First-principles data

InTe in P63/mmc
functional: PBE+D3(BJ)
calculated smallest direct gap: 0.292 eV
experiment: InTe (P63/mmc): band gap = 2.1 eV (film, 1 layer, scanning tunnelling spectroscopy)

AgNaClBr in R3m, #160
functional: PBEsol
calculated smallest direct gap: 2.201 eV

BiSbSeTe2, sheet
functional: PBE+D3(BJ)
calculated smallest direct gap: 0.895 eV

high quartz (silicon(IV) oxide)
functional: PBE0@PBE
calculated smallest direct gap: 8.331 eV
experiment: SiO2 (P42/mnm): optical gap = 8.75 eV (single crystal, 290 K, optical absorption threshold)

Zn7S4Se3 in R3m, #160, (0001) plane strained biaxially by +0.75%
functional: mBJ
calculated smallest direct gap: 3.015 eV

Na2TaNbO6 in R3, at 4 GPa
functional: HSE06@PBE
calculated smallest direct gap: 4.770 eV

WMoO6 in P4mm, #99, uniaxial ε_[110] = -3.6%, ε_⊥ = 0
functional: PBE
remark: doubtful: the cells may differ in a second way, such as a distortion that only some of them made, so their differences needn't come from the stated change
calculated smallest direct gap: 0.413 eV

Sr2SbF in P4/mmm, #123
functional: PBE
remark: doubtful: the gap is so narrow that the bands may be crossed or inverted
calculated smallest direct gap: 0.055 eV

Mo4Se7Te in Pm, +1.5% biaxial strain in the (001) plane
functional: LDA
calculated smallest direct gap: 1.001 eV

SnGeSeTe in R3m, +2.25% shear strain between [0001] and [1-100]
functional: HSE06@PBE
calculated smallest direct gap: 0.576 eV

Al2S2Te in I4_1md, #109, lattice parameters set to Ga2S2Te values
functional: HSE06@PBE
calculated smallest direct gap: 3.689 eV

AgCuCl2 in R3m
functional: revPBE
calculated smallest direct gap: 0.425 eV

Sn2SeTe, nanosheet
functional: HSE06
calculated smallest direct gap: 0.971 eV

KLaZr2O6 in I-42m, +4.5% biaxial strain in the (100) plane
functional: PBEsol
calculated smallest direct gap: 3.459 eV

2H-plumbous iodide, (0001) plane strained biaxially by +3%
functional: PBE0
calculated smallest direct gap: 3.504 eV
experiment: unstrained PbI2 (hexagonal, P-3m1): band gap = 2.3 eV (300 K, direct)

InSr2SbN4 in C2/m, #12, (001) plane strained biaxially by +1.5%
functional: LDA
calculated smallest direct gap: 0.543 eV